formula, space group, case, functional, remark, result, observed
Rb₄Br₃Cl, Pm3̄m, -, DFT-PBEsol, -, longitudinal speed of sound in a polycrystal 2.711 km/s; transverse speed of sound in a polycrystal 1.484 km/s; elastic Debye temperature 145.3 K, -
calcite CaCO3, R-3c, +0.8% biaxial strain in the (0001) plane, PET-OMAD-S (machine-learned potential), -, "energy relative to the unstrained cell 0.651 meV/atom; mean in-plane stress, positive in tension 1.054 GPa", -
hafnon (HfSiO₄), -, -, PBE0@PBE, -, calculated band gap 8.19 eV, HfSiO4 (amorphous): band gap = 6.0 eV
RuAl, Pm3̄m, on the lattice of RuSi, DFT-PBEsol, -, "density of states within about 0.2 eV of the Fermi level 0.707 states/eV per atom; mean Fermi velocity 6.134 10⁵ m/s; Drude plasma energy (mean over directions) 8.308 eV; resistivity times mean free path, ρλ (mean over directions) 5.322 10⁻¹⁶ Ω m²", -
diamond-cubic Ge, Fd3̄m, +1.5% biaxial strain in the (001) plane, DFT-PBEsol, -, volume 23.2 Å³/atom, "unstrained Ge (Fd-3m): volume = 22.64 Å³/atom (298 K, diffraction)"
4H-ZnS, P63mc, -, DFT-PBE, -, volume 20.2 Å³/atom, "volume = 19.81 Å³/atom (4-layer polytype, diffraction)"
LiRhO₂, R3̄m, on the lattice of LiCoO2, DFT-PBEsol, -, lowest optical phonon at the zone centre (negative if imaginary) 341.7 cm⁻¹, -
2H-AlAuO2, P63/mmc, -, DFT-PBEsol, -, calculated smallest direct gap 1.780 eV, -
ReC2, P63/mmc, on the lattice of ReB2, DFT (LDA), -, density of states within about 0.2 eV of the Fermi level 0.544 states/eV per atom, -
AgSn3, P-3m1, -, AM05, -, density of states within about 0.2 eV of the Fermi level 0.472 states/eV per atom; mean Fermi velocity 9.690 10⁵ m/s, -
HfSiO, P4/nmm, -, DFT (LDA), -, density of states within about 0.2 eV of the Fermi level 0.181 states/eV per atom, -
AlB2-type ZrB₂, -, -, DFT-PBEsol, -, volume 10.1 Å³/atom, volume = 10.18 Å³/atom (diffraction)
CaBe₂P₂, P3̄m1, -, DFT (LDA), -, energy of formation -0.79 eV/atom, -
α-NaAlO2, R-3m, -, PBE0@PBE, -, calculated smallest direct gap 7.453 eV, -
2H delafossite CuInO₂, -, at 2 GPa, DFT-PBEsol, -, lowest optical phonon at the zone centre (negative if imaginary) 34.25 cm⁻¹; mean lattice thermal conductivity at 300 K 26.36 W/(m K); lattice thermal conductivity across the c axis at 300 K 23.54 W/(m K); lattice thermal conductivity along the c axis at 300 K 32.00 W/(m K); mean lattice thermal conductivity at 300 K with a single isotope of each element 26.89 W/(m K), -
alpha-Ca, -, at 2 GPa, DFT-PBE, -, "density of states within about 0.2 eV of the Fermi level 1.123 states/eV per atom; mean Fermi velocity 3.417 10⁵ m/s; Drude plasma energy (mean over directions) 3.859 eV; resistivity times mean free path, ρλ (mean over directions) 11.82 10⁻¹⁶ Ω m²", -
ScInN₂, P3m1, "-3% biaxial strain in the (0001) plane, other dimensions held", DFT-PBE, -, calculated band gap 1.55 eV, -
WAlC₂, P3m1, -, DFT-r2SCAN, -, volume 12.6 Å³/atom, -
wurtzite AlN, P63mc, "+1% biaxial strain in the (10-10) plane, other dimensions held", PBE+D3(BJ), -, "hole mass (harmonic mean over directions) 0.656 m_e; energy relative to the unstrained cell 2.975 meV/atom; mean in-plane stress, positive in tension 4.502 GPa", -
α-B, R3̄m, at 10 GPa, DFT-PBEsol, -, lowest optical phonon at the zone centre (negative if imaginary) 487.7 cm⁻¹; mean lattice thermal conductivity at 300 K 133.8 W/(m K); lattice thermal conductivity across the c axis at 300 K 105.7 W/(m K); lattice thermal conductivity along the c axis at 300 K 189.9 W/(m K); mean lattice thermal conductivity at 300 K with a single isotope of each element 157.9 W/(m K), "B (rhombohedral, R-3m) at ambient pressure: thermal conductivity = 27 W/(m K) (298 K); B (β-B, R-3m) at ambient pressure: thermal conductivity = 27 W/(m K); B (β-rhombohedral, R-3m) at ambient pressure: thermal conductivity = 27.4 W/(m K) (298 K)"
fluorite-type HgF₂, -, -, DFT-PBEsol, -, hole mass (harmonic mean over directions) 2.461 m_e, -
RuWN, P4/nmm, -, PET-MAD-S 1.6 (machine-learned potential), without LO-TO splitting, top optical phonon 684 cm-1, -
TiWGe₂, P4mm, -, DFT-r2SCAN, -, phonon-limited resistivity at 300 K 18.1 μΩ cm, -
ZnCd3Te4, P-43m, -, PET-OMAD-S (machine-learned potential), -, shear modulus (Hill average) 16.09 GPa; Young's modulus (Hill average) 42.83 GPa; highest zone-centre vibration of the computed cell 168.3 cm⁻¹; energy of mixing from CdTe and ZnTe in the F-43m structure 6.550 meV/atom; Poisson's ratio (Hill average) 0.331; longitudinal speed of sound in a polycrystal 3.310 km/s, -
GaAl₂As₂Sb, I4̄m2, -, PET-OMat-S (machine-learned potential), doubtful, mean lattice thermal conductivity at 300 K 26.45 W/(m K); lattice thermal conductivity across the c axis at 300 K 29.18 W/(m K); lattice thermal conductivity along the c axis at 300 K 20.98 W/(m K); mean lattice thermal conductivity at 300 K with a single isotope of each element 26.82 W/(m K), -
HfTaNb₂C₄, I4̄m2, -, DFT-r2SCAN, -, lowest optical phonon at the zone centre (negative if imaginary) 143.0 cm⁻¹, -
L21 MgNi₂Sn, -, -, SCAN, -, density of states within about 0.2 eV of the Fermi level 0.487 states/eV per atom; mean Fermi velocity 6.558 10⁵ m/s, -
C15 ZrMo₂, Fd3̄m, at 10 GPa, DFT-PBEsol, -, phonon-limited resistivity at 300 K 11.6 μΩ cm, -
hexagonal Na3Sb, P63/mmc, -, BLYP+D3(BJ), -, hole mass (harmonic mean over directions) 0.298 m_e, -
TaInN2, P3m1, -, DFT-PBEsol, doubtful: the gap is so narrow that the bands may be inverted, hole mass (harmonic mean over directions) 0.384 m_e, -
CaMg₂Sb₂, P3̄m1, +0.5% biaxial strain in the (0001) plane, PET-OMAD-S+D3(BJ) (machine-learned potential), -, "energy relative to the unstrained cell 0.423 meV/atom; mean in-plane stress, positive in tension 0.506 GPa", -
BeTe, F4̄3m, at 2 GPa, PBE0@PBE, -, calculated smallest direct gap 5.088 eV, BeTe (F-43m) at ambient pressure: smallest direct gap = 4.2 eV